Simulation summary

PBE+D3(BJ) run on trigonal WTaSe₃Te (P3m1) finished: volume = 21.6 Å³/atom
MACE-MPA-0 (machine-learned potential) run on tetragonal MgLu₂TiO₆ (P4/mmm) finished: volume = 11.2 Å³/atom
PBEsol run on tetragonal SrAl₂PbO₆ (P4/mmm) finished: volume = 10.7 Å³/atom
PBEsol+D3(BJ) run on zinc-blende gallium arsenide finished: volume = 22.0 Å³/atom; vs measured: volume = 22.59 Å³/atom (diffraction)
PET-OMat-S (machine-learned potential) run on cubic PtMn₃ (Pm3̄m) (remark: not the ground state) finished: volume = 13.1 Å³/atom; vs measured: volume = 14.08 Å³/atom (diffraction)
CHGNet 0.3.0 (machine-learned potential) run on tetragonal sodium tantalate (P4/mbm) finished: volume = 12.3 Å³/atom; vs measured: NaTaO3 (Pnma): volume = 12.54 Å³/atom (diffraction)
SevenNet-l3i5 (machine-learned potential) run on trigonal ZrVN₂ (P3̄m1) finished: volume = 10.8 Å³/atom
SevenNet-l3i5 (machine-learned potential) run on cubic CaTi₂ZrO₆ (Fm3̄m) finished: volume = 11.7 Å³/atom
r2SCAN run on cubic AgCd (Pm3̄m) finished: volume = 18.8 Å³/atom; vs measured: volume = 18.46 Å³/atom (diffraction)
LDA run on rhombohedral NaLiClI (R3m), under an applied pressure of 2 GPa finished: volume = 21.4 Å³/atom
PET-OMAD-S (machine-learned potential) run on GeSiO4 (P21/c), +0.5% uniaxial strain along [100] finished: volume = 8.6 Å³/atom
r2SCAN run on SrPb2TeO6 (Fm-3m) finished: volume = 15.3 Å³/atom
PBEsol run on trigonal MgCd₂PAs (P3m1) finished: volume = 20.9 Å³/atom
PBE run on rhombohedral ordered AlP₀.₅As₀.₅ (R3m), +3% uniaxial deformation along [0001] finished: volume = 22.6 Å³/atom
r2SCAN run on tetragonal Sr₂PbTi₃O₉ (P4/mmm), under an applied pressure of 4 GPa finished: volume = 11.8 Å³/atom
LDA run on cubic strontium titanate (Pm3̄m), +1.2% uniaxial deformation along [111] finished: volume = 11.6 Å³/atom; vs measured: unstrained SrTiO3 (Pm-3m): volume = 11.91 Å³/atom (diffraction)
PBE+D3(BJ) run on monoclinic NbMo₃S₆Se₂ (Pm) finished: volume = 18.2 Å³/atom
r²SCAN+D3(BJ) run on monoclinic ordered SnS₁.₅Se₀.₅ (Cm) finished: volume = 23.9 Å³/atom
PET-OMAD-S (machine-learned potential) run on Zr2CN (R-3m), -1.5% uniaxial strain along [11-20] finished: volume = 12.2 Å³/atom
PBE run on orthorhombic ordered Cd₀.₅Zn₀.₅S (Ima2) finished: volume = 22.9 Å³/atom
PET-OMat-S (machine-learned potential) run on MnVO4 (Pmn21) finished: volume = 11.0 Å³/atom
rSCAN run on LiMnAs (P4/nmm), +1% biaxial strain in the (001) plane finished: volume = 18.3 Å³/atom; vs measured: unstrained LiMnAs (P4/nmm): volume = 18.72 Å³/atom (diffraction)
optB86b-vdW run on HfSiC2 (P63mc) finished: volume = 13.1 Å³/atom
SevenNet-0 (machine-learned potential) run on RhHgPb4 (I422) finished: volume = 26.1 Å³/atom